Simulation summary

According to DFT-PBE, 6H-SiC in P63mc, #186 (+0.5% (0001) biaxial strain) has a V/N of 10.6 Å^3/atom. Experimentally, unstrained SiC (6-layer polytype, P63mc) has a volume of 10.36 Å³/atom (diffraction).
According to DFT-PBE, Pb3GeSn2 in P3m1, #156 has a V/N of 37.6 Å^3/atom.
At the DFT-PBEsol level, LiNiO2 in P4/mmm shows a V/N of 7.7 Å^3/atom.
According to Stillinger-Weber (force field), Cd5HgS6 in P3m1 has a V/N of 24.9 Å^3/atom.
According to rev-vdW-DF2, CdHgS2 in R3m, #160 has a V/N of 24.1 Å^3/atom.
At the DFT (LDA) level, AlBN2 in P-6m2 shows a V/N of 10.9 Å^3/atom.
According to DFT-PBE, cubic Ag2O in Pn-3m, #224 has a V/N of 18.6 Å^3/atom. Experimentally, Ag2O (Pn-3m) has a volume of 17.50 Å³/atom (diffraction).
According to MACE-MPA-0 (machine-learned potential), SrCaPb2Se6 in I-42m, #121 has a V/N of 32.1 Å^3/atom.